Computed values

monoclinic CdZn$_{3}$S$_{4}$ (Pm, #6) by DFT (PBEsol) => static dielectric constant κ 9.2
WTiTe$_{4}$, free-standing 2D crystal by DFT (r2SCAN) => WF 5.15 eV
monoclinic CrMnSi$_{2}$ (P2$_{1}$, #4), +3% uniaxial strain along [010] by DFT (PBE) => magnetization M 0.55 μ_B/atom
cubic Ir$_{3}$Ge$_{7}$ (Im-3m, #229), +1% uniaxial strain along [001], other dimensions held by DFT (r2SCAN) => calculated energy band gap 0.00 eV; vs experimental value: unstrained Ir3Ge7 (Im-3m): band gap = 0 eV (a metal, no gap)
cubic TiW (Pm-3m, #221), -0.5% biaxial strain in the (001) plane by PET-OMAD-S (machine-learned potential) (remark: without LO-TO splitting) => highest optical phonon frequency at Γ 267 cm⁻¹
monoclinic In$_{2}$Ge$_{2}$O$_{7}$, at 2.5 GPa by DFT (PBE) => calculated min. direct gap 1.917 eV; vs experimental value: In2Ge2O7 (C2/m) at ambient pressure: band gap = 4.43 eV
tetragonal Y$_{2}$CuS$_{4}$ (I4/mmm, #139) by SCAN (remark: doubtful) => electronic density of states near the Fermi level (within about 0.2 eV) 0.154 states/eV per atom
cubic Ni$_{2}$AlGe (Fm-3m, #225), on the lattice of Ni2MnGe by PET-OMat-S (machine-learned potential) (remark: without LO-TO splitting) => highest optical phonon frequency at Γ 291 cm⁻¹
trigonal PbZn$_{3}$S$_{4}$ (P3m1, #156) by DFT (LDA) => average volume per atom 21.4 Å³/atom
Fe2Co4InSi (R-3m) by PET-OMat-S (machine-learned potential) (remark: without LO-TO splitting) => highest optical phonon frequency at Γ 371 cm⁻¹
orthorhombic NaNbO$_{3}$ (Pna2$_{1}$, #33), -1.5% biaxial strain in the (001) plane by PBE0@PBE => calculated min. direct gap 5.491 eV; vs experimental value: unstrained NaNbO3 (Pbcm): smallest direct gap = 4.45 eV (295 K, spectroscopic ellipsometry)
monoclinic MgCd$_{2}$ZnS$_{4}$ (Pm, #6), -1.2% biaxial strain in the (001) plane by DFT (PBEsol) => average volume per atom 22.5 Å³/atom
tetragonal SrPbTi$_{2}$O$_{6}$ (P4/mmm, #123) by hybrid DFT (HSE06) => calculated energy band gap 3.27 eV; vs experimental value: Pb0.5Sr0.5TiO3 (alloy): optical gap = 3.55 eV (film)
hexagonal Ni$_{2}$AsSb (P-6m2, #187), at 4 GPa by DFT (PBE) => average volume per atom 15.6 Å³/atom
orthorhombic TiSi (Cmmm, #65), -1% uniaxial strain along [001] by DFT (LDA) => average volume per atom 13.7 Å³/atom
cubic PtInTl (F-43m, #216) by DFT (PBEsol) => average volume per atom 22.7 Å³/atom